Simulation summary

## Mo1 Re1 S4 (Pmma, orthorhombic)
LDA results
near-Fermi-level density of states (DOS, window half-width ≈ 0.4 eV): 0.407 states/eV per atom

## Ga1 Te1, neutral tellurium-on-gallium antisite in a sheet, in-plane strain ε_xx = ε_yy = +2.4%, 36 atoms per cell
PBE results
out-of-plane distance between the outermost atoms: 5.151 Å
average outward movement of the atoms coordinating the defect site: 0.362 Å
maximum atomic displacement in the host lattice: 0.444 Å

## Ba1 Pt1 Si3 (I4mm, tetragonal), neutral platinum vacancy, relative to the pure elements, supercell of 25 atoms
r2SCAN results
E_f: 3.38 eV

## Zn2Hg2S2TeSe (Pm)
MACE-MPA-0 (machine-learned potential) results
atomic volume: 26.8 Å³ per atom

## Ca1 Co1 Fe1 Mg9 (P-6m2, hexagonal)
revPBE results
near-Fermi-level density of states (DOS, window half-width ≈ 0.4 eV): 0.750 states/eV per atom
electron spin polarization in an energy window around E_F: -30.84 %
largest on-site spin moment: 2.581 μ_B

## TiMoPt2Ni2 (Cm), (010) surface, 6.8 Å film
MACE-MPA-0 (machine-learned potential) results
E_surf: 2.18 J m-2

## ZrN (P63/mmc), neutral H interstitial, 36-atom cell
r2SCAN results
near-Fermi-level density of states (DOS, window half-width ≈ 0.4 eV): 0.245 states/eV per atom

## S1 Se1 Zr1, 2D slab
HSE06@PBE results
conduction band minimum below the vacuum level: 4.80 eV

## Nb1 Si2, film, in (0001) orientation,, around 9 angstroms thick, outermost niobium swapped out for molybdenum
optB88-vdW results
near-Fermi-level density of states (DOS, window half-width ≈ 0.2 eV): 0.652 states/eV per atom

## Zr4GaAlC2 (P-6m2), neutral Al-on-Ga antisite, 32-atom cell
PBE results
near-Fermi-level density of states (DOS, window half-width ≈ 0.4 eV): 0.392 states/eV per atom

## Al2 As3 In3 P2 (R3m, rhombohedral), (11-20)-oriented surface, 6.2 Å thick film
PBEsol results
conduction band minimum below the vacuum level: 4.79 eV

## Fe (Fm-3m, cubic), (110)-oriented surface, 6.0 Å thick film
EAM (force field) results
E_surf: 2.38 J m-2
observed: Fe (Im-3m): mean surface energy = 1.95 J/m²

## As1 P1 Ta2 (Imm2, orthorhombic), (010)-oriented surface, 10.2 Å thick film
RPBE results
remark: doubtful: it includes the strain energy of another functional's geometry
E_surf: 2.31 J m-2

## TlGaSSe, sheet
r2SCAN+rVV10 results
remark: doubtful
ionization energy: 5.48 eV

## Re1 Ru1 Ti2 (Fm-3m, cubic), (110)-oriented surface, 4.4 Å thick film
PBE results
calculated band gap: 0.00 eV

## AlN (Fm-3m), (001) surface, 6.1 Å film
PBE results
E_surf: 1.33 J m-2

## Ba2YNbO6 (Fm-3m), (110) surface, 9.0 Å film
r2SCAN results
calculated E_g^dir: 2.738 eV
observed: bulk Ba2YNbO6 (Fm-3m): band gap = 3.8 eV (powder, diffuse reflectance)

## Ag1 Au1 Sn2, film, in (10-10) orientation,, around 7 angstroms thick, outermost tin swapped out for palladium
LDA results
near-Fermi-level density of states (DOS, window half-width ≈ 0.2 eV): 0.400 states/eV per atom

## Ba1 Na2 S2 (P-3m1, trigonal), (11-20)-oriented surface, 6.8 Å thick film
PBEsol results
calculated E_g^dir: 2.139 eV

## B6As (R-3m), Te substituting for As, 1 in 4
LDA results
remark: doubtful: it includes the strain energy of another functional's geometry
ΔE_sub: 2.96 eV

## Hf3 O8 Zr1 (Pmmm, orthorhombic), neutral oxygen vacancy (site 4 of 4), relative to the pure elements, supercell of 24 atoms
SevenNet-l3i5+D3(BJ) (machine-learned potential) results
E_f: 7.42 eV

## As5 Ga2 In4 Sb1 (P3m1, trigonal)
PBE results
bulk modulus K: 49 GPa

## Ga13 Ge2 (R-3m, rhombohedral), chlorine atom occupying a gallium lattice site (next to 2 Ge), 1 of 26 replaced
r2SCAN+SOC results
remark: doubtful: it includes the strain energy of another functional's geometry
ΔE_sub: -1.15 eV

## Sr3Hg2 (P4/mbm), (100) surface, 13.7 Å film
revPBE results
remark: doubtful
near-Fermi-level density of states (DOS, window half-width ≈ 0.2 eV): 0.843 states/eV per atom